DFT-PBEsol predicts that CN3Zr4 (space group Pmmm) (at 3 GPa) has a volume per atom of 11.9 Å³ per atom.
PET-OMat-S (machine-learned potential) predicts that PtTe (space group P63/mmc) (at 1 GPa) has a volume per atom of 22.0 Å³ per atom. When PtTe (P63/mmc) at ambient pressure is measured, the volume is 19.93 Å³/atom (diffraction).
PBE+D3(BJ) gives H3MnSn (space group Cmcm) a volume per atom of 9.0 Å³ per atom.
DFT (LDA) predicts that ordered TiPtGe0.5Si0.5 (space group P-4m2) (remark: without LO-TO splitting) has a highest optical phonon frequency at Γ of 345 cm^-1.
DFT-PBE gives ordered CoGe0.25Si0.75 (space group R3) (+2% uniaxial strain along [1-100], other dimensions held) a strain energy per atom of 4.338 meV atom⁻¹ and a uniaxial normal stress (compression negative) of 6.288 GPa.
HSEsol predicts that alpha-cristobalite O2Si (+2.4% biaxial strain in the (001) plane) has a computed E_gap of 7.25 eV. Measurements on unstrained O2Si (amorphous, fused silica) find a band gap of 9.0 eV (298 K).
GFN1-xTB (tight binding) gives NbS2Se2W (space group Cm) a N(E) within ~0.2 eV of EF of 0.663 states/eV per atom.
DFT-PBEsol gives wurtzite GaP (space group P63mc) (remark: without LO-TO splitting) a highest optical phonon frequency at Γ of 366 cm^-1. In experiments on GaP (F-43m), the highest zone-centre phonon is 364.2 cm⁻¹ (far-infrared ellipsometry).
DFT-PBE gives ordered Ba0.5Sr0.5RuO3 (space group Imm2) (-1.6% biaxial strain in the (001) plane) a volume per atom of 12.7 Å³ per atom.
MACE-MPA-0 (machine-learned potential) gives TiO2-II (space group Pbcn) a volume per atom of 10.6 Å³ per atom. Measurements on TiO2 (P42/mnm) find a volume of 10.39 Å³/atom (diffraction).
DFT-PBE predicts that ordered Cd0.2Zn0.8Se (space group I-4m2) (+0.75% shear strain between [110] and [001]) has an average electron effective mass of 0.08 m_e.
DFT-PBE predicts that In5P4As (space group I-4) (at 2 GPa) has a relative volume change of -3.126 %.
LAK gives Al3Cu (space group P4/mmm) a heat of formation of -0.08 eV per atom.
HSE06@PBE predicts that GaAl2F9 (space group P4/mmm) has a computed direct band gap of 8.741 eV.
r²SCAN+D4 predicts that AlB4N5 (space group R3m) has an average electron effective mass of 0.50 m_e.
rev-vdW-DF2 gives 211 MAX phase AlCHf2 a heat of formation of -0.83 eV per atom.
DFT-PBE predicts that GeSiW (space group Cm) (+2% biaxial strain in the (001) plane) has a maximum distance from W to its first-shell neighbors of 2.810 Å and a strain perpendicular to the (001) plane of -0.812 %.
revTPSS gives Al5CoCuIrNi2 (space group Pm) a N(E) within ~0.2 eV of EF of 0.348 states/eV per atom, a spin polarization P close to the Fermi level of 2.49 % and a maximum spin magnetic moment on a single atom of 0.404 μB.
MACE-MPA-0 (machine-learned potential) gives C2N4Nb3Ti3 (space group P3m1) a volume per atom of 10.4 Å³ per atom.
PET-OMat-S (machine-learned potential) predicts that Al2S3 (space group R-3c) (remark: without LO-TO splitting) has a highest optical phonon frequency at Γ of 392 cm^-1.
DFT-PBEsol gives 14H-CSi (space group P3m1) (-3.6% biaxial strain in the (0001) plane) a strain energy per atom of 56.05 meV atom⁻¹ and a mean biaxial stress (tension positive) of -24.78 GPa.
DFT-PBEsol predicts that CdCu2S4Ti (space group I-42m) has a lowest zone-centre optic mode frequency (negative when imaginary) of 58.59 cm^-1.
DFT-PBEsol predicts that rock-salt CaSe (space group Fm-3m) (remark: without LO-TO splitting) has a highest optical phonon frequency at Γ of 182 cm^-1. Experimentally, it has a highest zone-centre phonon of 168 cm⁻¹ (single crystal, infrared reflection).
DFT-PBE gives CoNi2O6Te (space group R3) (remark: doubtful) a distance from tellurium to the closest atom in its first coordination shell of 2.011 Å.
DFT-PBEsol predicts that NaLiS2 (space group P63/mmc) (+1.5% biaxial strain in the (0001) plane) has an average electron effective mass of 0.39 m_e.
MACE-MPA-0 (machine-learned potential) gives BaGe2Zr (space group Pmn21) (+2% uniaxial strain along [010], other dimensions held) a strain energy per atom of 2.482 meV atom⁻¹ and a uniaxial normal stress (compression negative) of 1.516 GPa.
rSCAN gives Ca (space group Fm-3m) (at 8 GPa) a N(E) within ~0.2 eV of EF of 0.853 states/eV per atom and an average electron speed at the Fermi level of 2.954 10⁵ m/s.
DFT-PBEsol predicts that Cd5F5LiO3 (space group R3m) has a volume per atom of 14.9 Å³ per atom.
DFT-PBE gives PX-phase O3PbTi (+0.75% biaxial strain in the (001) plane) a volume per atom of 15.5 Å³ per atom. Measurements on unstrained O3PbTi (I4/m) find a volume of 14.65 Å³/atom (293 K, diffraction).
DFT-PBEsol predicts that NTa2 (space group P-3m1) (-3.6% uniaxial strain along [0001], other dimensions held) has a mean nearest-neighbour (NN) spacing of 2.134 Å, a distance from tantalum to the closest atom in its first coordination shell of 2.134 Å and a maximum distance from Ta to its first-shell neighbors of 2.134 Å.
PET-OMat-S (machine-learned potential) gives CNNbZr (space group P4/mmm) (-0.5% biaxial strain in the (001) plane) a strain energy per atom of 1.093 meV atom⁻¹ and a mean biaxial stress (tension positive) of -2.972 GPa.
DFT-PBEsol gives AuBr2ClNa2 (space group P3m1) a volume per atom of 23.9 Å³ per atom.